Melting point, by material and method

Sc5Sn3 (P63/mcm): calculated: PET-MAD, by thermodynamic integration, by a universal potential 2210 K; PET-MAD corrected by r2SCAN, by thermodynamic integration 2127 K | measured: 1800 °C, or 2073 K (DTA)
hcp Zn (P63/mmc): calculated: PBEsol 673.1 K | measured: 419 °C, or 692 K (approximate); 419.7 °C, or 692.8 K (hcp); 693 K (commercially pure); 419.4 °C, or 692.5 K (thermodynamic scale)
rock-salt TiC (Fm-3m): calculated: PBEsol 3030 K; r2SCAN 3187 K | measured: 3017 °C, or 3290 K (NaCl type); 3067 °C, or 3340 K (B1 (NaCl), MC_x); 3140 °C, or 3413 K (approximate)
rock-salt RbBr (Fm-3m): calculated: r2SCAN 863 K | measured: 950 K; 693 °C, or 966 K (face-centred cubic)
zinc-blende InP: calculated: r2SCAN 1340 K | measured: 1070 °C, or 1343 K (zincblende); 1335 K (zincblende, critical analysis of literature data); 1340 K
bromargyrite (AgBr): calculated: r2SCAN 434.9 K | measured: 705 K (compiled value); 434 °C, or 707 K (rock-salt); 419 °C, or 692 K (cubic); 430 °C, or 703 K (bromargyrite)
HoAl2 (Fd-3m): calculated: PET-OMat corrected by PBEsol, by thermodynamic integration, by a potential corrected by DFT 1822 K; PET-OMat corrected by r2SCAN, by thermodynamic integration 1916 K | measured: 1803 K
AgAlTe2 (I-42d): calculated: r2SCAN 992.7 K | measured: 1000 K (chalcopyrite)
B2 MgAg (Pm-3m): calculated: PBEsol 1098 K; r2SCAN 1065 K | measured: 820 °C, or 1093 K
TlBiSe2 (R-3m): calculated: r2SCAN 1007 K | measured: 720 °C, or 993 K
ScAu2 (I4/mmm): calculated: PBEsol 1717 K | measured: 1865 K (polycrystal, high-temperature DTA)
chalcopyrite AgInS2: calculated: r2SCAN 1204 K | measured: 850 °C, or 1123 K (chalcopyrite); 1150 K (chalcopyrite); 874 °C, or 1147 K (chalcopyrite)